Simulation summary

* cubic yttrium dialuminide (Fd-3m), +1% equibiaxial strain in (001): PET-OMAD-S (machine-learned potential) strain energy per atom 2.060 meV atom⁻¹, mean in-plane stress σ∥ (positive = tensile) 1.662 GPa
* rhombohedral lead hafnate (R3m), (0001) biaxial strain, ε∥ = +2%, ε⊥ = 0: hybrid DFT (HSE06) calculated lowest direct band-gap energy E_dir 4.138 eV; vs experimental value: unstrained PbHfO3 (perovskite, Pbam): band gap 3.4 eV (optical measurement)
* HfZr2Ti3N6 (Cm), -3% biaxial strain in the (001) plane: DFT-PBEsol V/N 10.1 A^3/atom
* trigonal Si6C5Ge (P3m1): GFN1-xTB (tight binding) V/N 13.4 A^3/atom
* orthorhombic CuCrSi2O6 (C222): DFT (r2SCAN) max. atomic spin moment ms 3.000 μ_B
* TiTaVSi6 (P2), -2% biaxial strain in the (001) plane: AM05 calculated Eg 0.00 eV
* orthorhombic TaMo2ReS8 (Pmm2): rev-vdW-DF2 DOS near EF (about ±0.4 eV) 0.415 states/eV per atom
* In2Ga2P3F3 (R3): DFT (LDA) calculated Eg 0.00 eV
* beta-GaSe (P63/mmc), +1.6% biaxial strain in the (0001) plane: PBE+D3(BJ) V/N 25.1 A^3/atom; vs experimental value: unstrained GaSe (P63/mmc): volume 24.24 Å³/atom (diffraction)
* Hf2Cr3N5 (I4/mmm): PET-OMat-S (machine-learned potential) (remark: not the ground state) G_VRH 116.5 GPa, modulus of elasticity (Hill average) 292.7 GPa, elastic stiffness constant C11 374.7 GPa, elastic stiffness constant C12 118.9 GPa, elastic stiffness constant C13 100.2 GPa, elastic stiffness constant C33 416.7 GPa
* Mn2SSe (P-6m2), +2% uniaxial strain along [1-100]: DFT (LDA) net magnetization 0.00 μ_B/atom
* rhombohedral ZrV3C4 (R-3m): DFT-PBE V/N 9.9 A^3/atom
* R8 germanium, +0.8% equibiaxial strain in (0001): Tersoff (force field) strain energy per atom -11.08 meV atom⁻¹, mean in-plane stress σ∥ (positive = tensile) 5.600 GPa
* cubic Ba2ZrSnO6 (Fm-3m), -1% equibiaxial strain in (001): PET-OMat-S (machine-learned potential) V/N 14.7 A^3/atom
* HfTiSi2C4 (P3m1): B3LYP calculated lowest direct band-gap energy E_dir 2.363 eV
* Ge3Sn (P63mc): PBE0 (remark: doubtful: the step to a band edge, which was taken from another method's bands, may not hold here) calculated lowest direct band-gap energy E_dir 0.238 eV
* rhombohedral LuIn2GaO6 (R3): MACE-MPA-0 (machine-learned potential) V/N 12.4 A^3/atom
* orthorhombic BaSrHfTiO6 (Pmmm), uniaxial [001] strain of -3%, laterally clamped: PBE0+D3(BJ) calculated Eg 4.70 eV
* hexagonal GaAl2N3 (P63mc), +3.6% [1-100]/[0001] shear strain: PBE+D4 me* 0.25 m0
* AlInGa2P3As (Pm): HSE06@PBE calculated Eg 1.73 eV
* tetragonal Hf3TiO8 (P-4m2), at the lattice parameters of Hf3ZrO8: r2SCAN+SOC calculated lowest direct band-gap energy E_dir 2.653 eV
* 3C-SiC (F-43m), +2.25% biaxial strain in the (110) plane, other dimensions held: DFT-PBE average nearest-neighbor distance ⟨dNN⟩ 1.915 Å, shortest center-to-vertex distance in the C coordination polyhedron 1.915 Å, maximum distance from C to its first-shell neighbors 1.935 Å
* tetragonal Ca2Ni6P5 (I4/mmm), uniaxial [001] strain of +3%, laterally clamped: DFT (r2SCAN) DOS near EF (about ±0.4 eV) 0.558 states/eV per atom
* orthorhombic HNiS2 (Cmcm): DFT-PBE calculated Eg 0.00 eV